Simulation summary

| Compound | Space group | expt. | Theory | Result |
|---|---|---|---|---|
| Cu6ZnSi | P-6m2 | - | r²SCAN | field gradient Vzz (Zn) -0.66 ×10²¹ V/m²; field gradient's asymmetry (Zn) 0.00; quadrupole coupling size (Zn) 1.93 MHz; highest NQR line (Zn) 0.580 MHz; field gradient Vzz (Si) -0.45 ×10²¹ V/m²; field gradient's asymmetry (Si) 0.00 |
| niobium vanadium antimonide Nb3V8Sb | No. 156 | - | r²SCAN | field gradient Vzz (Sb) -0.09 ×10²¹ V/m²; field gradient's asymmetry (Sb) 0.00; quadrupole coupling size (Sb) 1.19 MHz; highest NQR line (Sb) 0.358 MHz |
| rubidium thallium calcium chloride RbTl2CaCl5 | No. 71 | - | r2SCAN+rVV10 | field gradient Vzz (Ca) -0.86 ×10²¹ V/m²; field gradient's asymmetry (Ca) 0.80; quadrupole coupling size (Ca) 0.851 MHz; highest NQR line (Ca) 0.170 MHz |
| Ba4SrAu2 | Ima2 | - | r²SCAN | field gradient Vzz (Sr) 2.78 ×10²¹ V/m²; field gradient's asymmetry (Sr) 0.78; quadrupole coupling size (Sr) 20.5 MHz; highest NQR line (Sr) 3.25 MHz |
| yttrium indium silicide Y2In3Si | No. 25 | - | r²SCAN | field gradient Vzz (Si) -3.42 ×10²¹ V/m²; field gradient's asymmetry (Si) 0.50 |
| C6H11ClNO2Rh | P-1 | - | r2SCAN+rVV10 | field gradient Vzz (Cl) 13.9 ×10²¹ V/m²; field gradient's asymmetry (Cl) 0.18; quadrupole coupling size (Cl) 27.5 MHz; highest NQR line (Cl) 13.8 MHz |
| palladium indium boride Pd6In2B | No. 225 | - | r²SCAN | field gradient Vzz (Pd) -3.04 ×10²¹ V/m²; field gradient's asymmetry (Pd) 0.00; quadrupole coupling size (Pd) 48.6 MHz; highest NQR line (Pd) 14.6 MHz; field gradient Vzz (In) 0.00 ×10²¹ V/m²; field gradient Vzz (B) 0.00 ×10²¹ V/m² |
| AgSb2Te3 | No. 71 | - | r2SCAN+rVV10 | field gradient Vzz (Ag) -0.99 ×10²¹ V/m²; field gradient's asymmetry (Ag) 0.67; field gradient Vzz (Sb) -14.7 ×10²¹ V/m²; field gradient's asymmetry (Sb) 0.02; quadrupole coupling size (Sb) 193 MHz; highest NQR line (Sb) 58.0 MHz |
| AlB2-type U2Ti | - | - | r²SCAN | field gradient Vzz (Ti) -1.88 ×10²¹ V/m²; field gradient's asymmetry (Ti) 0.00; quadrupole coupling size (Ti) 11.2 MHz; highest NQR line (Ti) 2.40 MHz |
| copper nickel telluride Cu2NiTe4 | No. 74 | - | r²SCAN | field gradient Vzz (Ni) -1.99 ×10²¹ V/m²; field gradient's asymmetry (Ni) 0.06; quadrupole coupling size (Ni) 7.79 MHz; highest NQR line (Ni) 3.90 MHz |
| V2Cl3F | C2/m | - | r2SCAN+U+rVV10 | field gradient Vzz (F) -5.54 ×10²¹ V/m²; field gradient's asymmetry (F) 0.34 |
| SrLaCoMnO6 | No. 8 | - | r2SCAN+U | field gradient Vzz (Mn) 2.04 ×10²¹ V/m²; field gradient's asymmetry (Mn) 0.06; quadrupole coupling size (Mn) 16.3 MHz; highest NQR line (Mn) 4.89 MHz |
| V-Ru-Rh compound V3Ru2Rh | No. 123 | - | r²SCAN | field gradient Vzz (Ru) 0.29 ×10²¹ V/m²; field gradient's asymmetry (Ru) 0.00; quadrupole coupling size (Ru) 3.22 MHz; highest NQR line (Ru) 0.967 MHz; field gradient Vzz (Rh) 2.07 ×10²¹ V/m²; field gradient's asymmetry (Rh) 0.00 |
| RbSnGeTe3 | No. 63 | - | r2SCAN+rVV10 | field gradient Vzz (Rb) -1.64 ×10²¹ V/m²; field gradient's asymmetry (Rb) 0.59; quadrupole coupling size (Rb) 5.29 MHz; highest NQR line (Rb) 2.80 MHz; field gradient Vzz (Sn) -4.70 ×10²¹ V/m²; field gradient's asymmetry (Sn) 0.20 |
| yttrium cobalt copper germanide YCoCuGe2 | No. 119 | - | r²SCAN | field gradient Vzz (Y) 0.12 ×10²¹ V/m²; field gradient's asymmetry (Y) 0.00; field gradient Vzz (Co) -3.45 ×10²¹ V/m²; field gradient's asymmetry (Co) 0.00; quadrupole coupling size (Co) 35.1 MHz; highest NQR line (Co) 7.51 MHz |
| Na2Ti2Sb2O | No. 139 | - | r²SCAN | field gradient Vzz (Na) 0.12 ×10²¹ V/m²; field gradient's asymmetry (Na) 0.35; quadrupole coupling size (Na) 0.300 MHz; highest NQR line (Na) 0.153 MHz; field gradient Vzz (Ti) 4.88 ×10²¹ V/m²; field gradient's asymmetry (Ti) 0.34 |
| YAu2(SO4)4 | No. 12 | - | r²SCAN | field gradient Vzz (Y) 1.31 ×10²¹ V/m²; field gradient's asymmetry (Y) 0.59; field gradient Vzz (S) 2.72 ×10²¹ V/m²; field gradient's asymmetry (S) 0.40; quadrupole coupling size (S) 4.56 MHz; highest NQR line (S) 2.34 MHz |
| Tl3AcAs2O6 | No. 164 | - | r²SCAN | field gradient Vzz (Ac) -1.04 ×10²¹ V/m²; field gradient's asymmetry (Ac) 0.00; field gradient Vzz (As) -24.1 ×10²¹ V/m²; field gradient's asymmetry (As) 0.00; quadrupole coupling size (As) 182 MHz; highest NQR line (As) 90.8 MHz |
| Bi2Si3O9 | No. 176 | - | r²SCAN | field gradient Vzz (Bi) -53.6 ×10²¹ V/m²; field gradient's asymmetry (Bi) 0.00; quadrupole coupling size (Bi) 547 MHz; highest NQR line (Bi) 91.1 MHz; field gradient Vzz (Si) 2.49 ×10²¹ V/m²; field gradient's asymmetry (Si) 0.46 |
| K(NH3)2NH2 | C2221 | - | r2SCAN+rVV10 | field gradient Vzz (K) -2.10 ×10²¹ V/m²; field gradient's asymmetry (K) 0.81; quadrupole coupling size (K) 3.06 MHz; highest NQR line (K) 1.69 MHz |
| Tl2AgAuTe2 | P-6m2 | - | r2SCAN+rVV10 | field gradient Vzz (Tl) 0.43 ×10²¹ V/m²; field gradient's asymmetry (Tl) 0.00; field gradient Vzz (Ag) 15.6 ×10²¹ V/m²; field gradient's asymmetry (Ag) 0.00 |
| C14H19NO3S | No. 2 | - | r2SCAN+rVV10 | field gradient Vzz (N) -11.2 ×10²¹ V/m²; field gradient's asymmetry (N) 0.11; quadrupole coupling size (N) 5.55 MHz; highest NQR line (N) 4.32 MHz; field gradient Vzz (S) 3.38 ×10²¹ V/m²; field gradient's asymmetry (S) 0.26 |
| cesium platinum carbide Cs2PtC2 | No. 164 | - | r²SCAN | field gradient Vzz (Cs) 11.4 ×10²¹ V/m²; field gradient's asymmetry (Cs) 0.00; quadrupole coupling size (Cs) 0.948 MHz; highest NQR line (Cs) 0.203 MHz; field gradient Vzz (C) -4.55 ×10²¹ V/m²; field gradient's asymmetry (C) 0.00 |
| monoclinic Li2SO4 | - | field gradient asymmetry 0.91 (for S, by solid-state NMR), quadrupole coupling 0.877 MHz (for S, give or take 0.05, for ³³S, by solid-state NMR) | r²SCAN | field gradient Vzz (S) -0.59 ×10²¹ V/m²; field gradient's asymmetry (S) 0.55; quadrupole coupling size (S) 0.987 MHz; highest NQR line (S) 0.518 MHz |
| Zr-Ru-Zn compound Zr5Ru6Zn | No. 71 | - | r²SCAN | field gradient Vzz (Zn) -0.18 ×10²¹ V/m²; field gradient's asymmetry (Zn) 0.38; quadrupole coupling size (Zn) 0.546 MHz; highest NQR line (Zn) 0.159 MHz |
| Mg-Zn-Al compound MgZnAl | No. 74 | - | r²SCAN | field gradient Vzz (Mg) 0.43 ×10²¹ V/m²; field gradient's asymmetry (Mg) 0.04; quadrupole coupling size (Mg) 2.07 MHz; highest NQR line (Mg) 0.621 MHz; field gradient Vzz (Zn) -1.20 ×10²¹ V/m²; field gradient's asymmetry (Zn) 0.43 |
| La-Cu-Zn compound LaCuZn4 | No. 187 | - | r²SCAN | field gradient Vzz (La) 0.78 ×10²¹ V/m²; field gradient's asymmetry (La) 0.00; quadrupole coupling size (La) 3.91 MHz; highest NQR line (La) 0.837 MHz; field gradient Vzz (Cu) -2.76 ×10²¹ V/m²; field gradient's asymmetry (Cu) 0.00 |
| La2RhZn6 | P-3m1 | - | r²SCAN | field gradient Vzz (Zn) -4.22 ×10²¹ V/m²; field gradient's asymmetry (Zn) 0.11; quadrupole coupling size (Zn) 12.5 MHz; highest NQR line (Zn) 3.73 MHz |
| CaNi5Si2 | Immm | - | r²SCAN | field gradient Vzz (Ca) -1.28 ×10²¹ V/m²; field gradient's asymmetry (Ca) 0.23; quadrupole coupling size (Ca) 1.26 MHz; highest NQR line (Ca) 0.268 MHz; field gradient Vzz (Si) 2.07 ×10²¹ V/m²; field gradient's asymmetry (Si) 0.00 |
| Nb3SiC | No. 63 | - | r²SCAN | field gradient Vzz (Si) -0.69 ×10²¹ V/m²; field gradient's asymmetry (Si) 0.95; field gradient Vzz (C) -0.94 ×10²¹ V/m²; field gradient's asymmetry (C) 0.45 |
| rubidium zirconium hydride Rb2ZrH6 | No. 40 | - | r²SCAN | field gradient Vzz (Rb) 8.00 ×10²¹ V/m²; field gradient's asymmetry (Rb) 0.57; quadrupole coupling size (Rb) 25.8 MHz; highest NQR line (Rb) 13.6 MHz; field gradient Vzz (Zr) 5.43 ×10²¹ V/m²; field gradient's asymmetry (Zr) 0.96 |
| NaCdAsO4 | Pnma | - | r²SCAN | field gradient Vzz (Na) 1.08 ×10²¹ V/m²; field gradient's asymmetry (Na) 0.48; quadrupole coupling size (Na) 2.71 MHz; highest NQR line (Na) 1.40 MHz; field gradient Vzz (Cd) 6.95 ×10²¹ V/m²; field gradient's asymmetry (Cd) 0.10 |